DFT results

Q: What does G0W0 with spin-orbit coupling give for PbSnO3 [R-3]?
A: The computed bandgap energy is 4.8 eV.
Experimentally, PbSnO3 (Fd-3m) has a band gap of 2.8 eV (powder, UV-vis diffuse reflectance).

Q: What does r2SCAN meta-GGA give for Pt3GaSi4 [P63/mmc]?
A: The computed bandgap energy is 0.0 eV.

Q: What does HSE06 with spin-orbit coupling give for InAlO3 [Pnma]?
A: The computed bandgap energy is 4.4 eV.

Task: estimate the DD-RSH-CAM with spin-orbit coupling result for Sr3WO6 [R-3].
Answer: computed bandgap energy 6.3 eV

Q: What does HSE06 hybrid DFT give for LiLaO(O2) [P21/c]?
A: The computed bandgap energy is 4.8 eV.

Q: What does HSE06 hybrid DFT give for Al3BO6 [P21/m]?
A: The computed bandgap energy is 6.6 eV.

Task: estimate the r2SCAN meta-GGA result for RhPt4 [I4/m].
Answer: computed bandgap energy 0.0 eV

Task: estimate the r2SCAN meta-GGA result for Cr3Te2Se2 [C2/m].
Answer: computed bandgap energy 0.0 eV